{"compound": "hexagonal Mn2OS", "space_group": "#187", "system": "pressurized to 10 GPa", "method": "PBEsol", "D(E) averaged from about 0.2 eV below to about 0.2 eV above EF [states/eV per atom]": 0.621, "average vF [10⁵ m/s]": 2.842, "spin polarization ratio near the Fermi energy [%]": -49.56, "highest spin magnetic moment among all atomic sites [Bohr magnetons]": 2.105}
{"compound": "trigonal CSi2", "space_group": "#156", "method": "PBE", "D(E) averaged from about 0.4 eV below to about 0.4 eV above EF [states/eV per atom]": 0.303}
{"compound": "rhombohedral Cs4TiSnI12", "space_group": "#166", "method": "MACE-MPA-0 (machine-learned potential)", "lowest ω_opt(Γ) (< 0 if imaginary) [cm⁻¹]": 12.68}
{"compound": "orthorhombic TeMoO6", "space_group": "#25", "system": "pressurized to 12 GPa", "method": "LDA", "D(E) averaged from about 0.2 eV below to about 0.2 eV above EF [states/eV per atom]": 0.037}
{"compound": "Heusler Ni2MnSb", "space_group": "Fm-3m", "method": "PET-OMat-S (machine-learned potential)", "formation energy [eV per atom]": -0.13}
{"compound": "rutile HfO2", "method": "LDA", "calculated min. direct gap [eV]": 3.682, "expt.": "HfO2 (phase not stated): smallest direct gap = 5.9 eV"}
{"compound": "orthorhombic SrFe2ZrO6", "space_group": "#44", "system": "ε_biax = -0.5% in the (001) plane", "method": "MACE-MPA-0 (machine-learned potential)", "strain-induced change in total energy [meV/atom]": 0.428, "average of the two in-plane principal stresses (tension taken as positive) [GPa]": -1.138}
{"compound": "CsNbF6", "space_group": "R-3", "system": "-1% uniaxial strain along [0001]", "method": "PBEsol", "remark": "without LO-TO splitting", "maximum zone-center phonon frequency (no LO-TO splitting) [cm⁻¹]": 657}
{"compound": "orthorhombic PHF2", "space_group": "#19", "system": "pressurized to 6 GPa", "method": "r2SCAN+D3(BJ)", "longest H bond length in the first coordination shell [Å]": 1.390, "relative change in volume ΔV/V0 [%]": -20.12}
{"compound": "monoclinic Zn2GeSiN4", "space_group": "#7", "method": "PBE+D3", "remark": "doubtful: it includes the strain energy of another functional's geometry", "formation energy [eV per atom]": -0.56}
{"compound": "monoclinic YSc3Al2N6", "space_group": "#5", "system": "ε_biax = +1% in the (001) plane", "method": "PBEsol", "electron band mass [m₀]": 0.31}
{"compound": "hexagonal Ti3Co3GeSi2", "space_group": "#174", "system": "-2.4% [1-100] uniaxial strain", "method": "PET-OMat-S (machine-learned potential)", "strain-induced change in total energy [meV/atom]": 5.171, "axial stress under uniaxial loading (tensile positive) [GPa]": -5.237}
{"compound": "w-BN", "system": "ε_biax = -1% in the (10-10) plane", "method": "HSE06@PBE", "calculated energy band gap [eV]": 6.52, "expt.": "unstrained BN (P63/mmc): optical gap = 5.96 eV (deep-UV photoluminescence)"}
{"compound": "tetragonal Cr2CoB", "space_group": "#82", "method": "PBE", "magnetic moment per atom [μB/atom]": 0.00}
{"compound": "tetragonal RuO2", "space_group": "#141", "method": "PBE", "D(E) averaged from about 0.2 eV below to about 0.2 eV above EF [states/eV per atom]": 0.668}
{"compound": "cubic Ba2ZrTiO6", "space_group": "#225", "system": "starting from the Fm-3m structure", "method": "PBEsol", "volume per atom [Å^3/atom]": 13.6}
{"compound": "W3Se5S", "system": "2D slab", "method": "PBEsol", "remark": "doubtful", "valence band maximum below the vacuum level [eV]": 5.12}
{"compound": "monoclinic SnGeSi4N8", "space_group": "#6", "method": "PBEsol", "volume per atom [Å^3/atom]": 11.7}
{"compound": "tetragonal LaLuAl2O6", "space_group": "#121", "system": "ε_biax = +0.75% in the (001) plane", "method": "PET-OMat-S (machine-learned potential)", "strain-induced change in total energy [meV/atom]": 1.103, "average of the two in-plane principal stresses (tension taken as positive) [GPa]": 2.190}
{"compound": "Zr2SeTe3", "space_group": "P-3m1", "system": "P-3m1 order with 5% unlike pairs", "method": "PBE+D3(BJ)", "D(E) averaged from about 0.4 eV below to about 0.4 eV above EF [states/eV per atom]": 0.458, "energy difference ΔE with respect to the P3m1 arrangement having 20% dissimilar-atom pairs [meV/atom]": -0.806}
{"compound": "cubic Mn6GaAgN2", "space_group": "#225", "method": "PBE", "magnetic moment per atom [μB/atom]": 0.81}
{"compound": "TaCuCoAl", "space_group": "P4mm", "method": "PBEsol", "incompressibility [GPa]": 188}
{"compound": "TiSTe", "system": "2D slab, uniaxial strain of -1.5% in the sheet plane, transverse to the shortest primitive vector", "method": "PBEsol", "lattice constant a [Å]": 3.420, "unit-cell parameter b [Å]": 5.996, "mean nearest-neighbour distance [Å]": 2.512, "height difference Δz between the highest and lowest atoms [Å]": 3.785, "smallest first-neighbour distance of titanium [Å]": 2.396, "longest Ti bond length in the first coordination shell [Å]": 2.403}
{"compound": "WVSe2Te2", "space_group": "P-6m2", "system": "no spin", "method": "LDA+U", "volume per atom [Å^3/atom]": 21.1}
{"compound": "Mg2SnSiN4", "space_group": "I-4", "method": "PET-OMAD-S (machine-learned potential)", "incompressibility [GPa]": 147}
{"compound": "calcite-type ZnCO3", "method": "PBEsol", "lattice constant a [Å]": 4.665, "lattice constant c [Å]": 14.88, "density [g/cm³]": 4.454, "mean nearest-neighbour distance [Å]": 1.456, "expt.": "a = 4.653 Å (smithsonite), density = 4.4 g/cm³ (298 K)"}
{"compound": "Mg2PbBr6", "system": "2D slab", "method": "HSE06@PBE", "CBM depth below vacuum [eV]": 3.13}
{"compound": "tetragonal Rb2Ca2AsSb", "space_group": "#99", "system": "ε_biax = +0.5% in the (001) plane", "method": "PBEsol", "remark": "without LO-TO splitting", "maximum zone-center phonon frequency (no LO-TO splitting) [cm⁻¹]": 206}
{"compound": "wurtzite ZnS", "system": "+2.25% [0001] uniaxial strain", "method": "LDA", "lowest ω_opt(Γ) (< 0 if imaginary) [cm⁻¹]": 73.82}
{"compound": "tetragonal Na2ScTa2O8", "space_group": "#123", "method": "MACE-MPA-0 (machine-learned potential)", "volume per atom [Å^3/atom]": 15.1}
{"compound": "rhombohedral RbO3Cl", "space_group": "#160", "method": "r2SCAN", "elastic constant C33 [GPa]": 21.59, "elastic constant C44 [GPa]": 13.15, "Hill-averaged Poisson ratio": 0.261, "polycrystalline P-wave velocity [km/s]": 3.310, "polycrystalline transverse sound velocity [km/s]": 1.882, "elastic Debye temperature θD [K]": 240.7}
{"compound": "trigonal V3W4N7", "space_group": "#156", "system": "-0.8% [0001] uniaxial strain", "method": "r2SCAN", "D(E) averaged from about 0.4 eV below to about 0.4 eV above EF [states/eV per atom]": 0.421, "strain-induced change in total energy [meV/atom]": 1.430, "axial stress under uniaxial loading (tensile positive) [GPa]": -5.883}